crystal	symmetry	system	functional	remark	calculated band gap [eV]	experimental value
HfOS	F-43m	-	HSE06	-	2.3	-
ordered GaTe0.5Se0.25S0.25	-	sheet, -1% uniaxial strain along the shortest lattice vector	HSE06@PBE	-	2.2	-
CsCl	F-43m	-	HSE06@PBE	-	5.7	CsCl (Pm-3m): band gap = 8.3 eV
Si-XII	-	-	GFN1-xTB (tight binding)	doubtful: so small a gap may close between the k-points	0.0	Si (diamond-type): band gap = 1.1 eV (indirect)
ordered Ga0.75Al0.25As0.5Sb0.5	R3m	biaxial ε_∥ = +2.25%, (0001) plane	SCAN	-	0.0	-
fluorite CaF2	-	biaxial ε_∥ = -1%, (111) plane	GW (G0W0@PBE)	-	11.0	unstrained CaF2 (Fm-3m): band gap = 11.8 eV
Y3TiO6	P-62m	biaxial ε_∥ = +2.25%, (0001) plane	HSE06	-	0.0	-
ordered SnS1.5Se0.5	P3m1	-	GW (G0W0@LDA)	-	0.9	-
Li2MnO2	P-3m1	+1.5% uniaxial deformation along [0001], cell otherwise fixed	LDA	-	0.7	-
antifluorite Rb2Se	Fm-3m	-	GW (G0W0@PBE)	-	3.4	-
AlSb	F-43m	uniaxial strain ε = -3% along [001]	r²SCAN	-	1.2	unstrained AlSb (F-43m): band gap = 1.68 eV (27 K)
Ag6STeBr2	C2	-	r²SCAN	-	0.8	-
ordered In0.5Ga0.5N	P3m1	at a pressure of 2 GPa	GW (G0W0@PBE)	-	0.9	In0.5Ga0.5N (alloy, wurtzite, P63mc): band gap = 1.75 eV (film, 295 K, optical absorption)
2H-SnS2	P-3m1	-	PBE+D3(BJ)	-	1.2	band gap = 2.21 eV (CdI2 type, single crystal, 300 K, indirect, allowed transitions, optical absorption)
ordered GaTe0.125Se0.875	P3m1	biaxial ε_∥ = -0.8%, (0001) plane	HSE06@PBE	-	1.2	-
LiNaO	P4/nmm	biaxial ε_∥ = -2.4%, (001) plane	GW (G0W0@LDA)	-	6.2	-
ordered MoSe0.5S1.5	-	sheet, -1.6% uniaxial strain along the shortest lattice vector	PW91	-	1.8	-
ordered In0.5Ga0.5BN2	P-42m	-	HSEsol	-	3.0	-
orthorhombic ZnGeN2	-	biaxial ε_∥ = -3%, (001) plane	HSE06@PBE	-	3.2	unstrained ZnGeN2 (orthorhombic, Pna21): band gap = 3.3 eV (direct)
Ni4Si3Ge	Pm	+3% uniaxial strain along [100]	GGA-PBE	-	0.0	-
AgGaSn	I4mm	-	GGA-PBE	-	0.0	-
Li4HfCO6	C2	at a pressure of 16 GPa	HSE06	-	6.2	-
Ce3ZrO8	P4/mmm	-	PBE+U+D3(BJ)-ATM	-	2.3	-
BaSnZr2O6	P4/mmm	-	PBE+U	-	3.0	-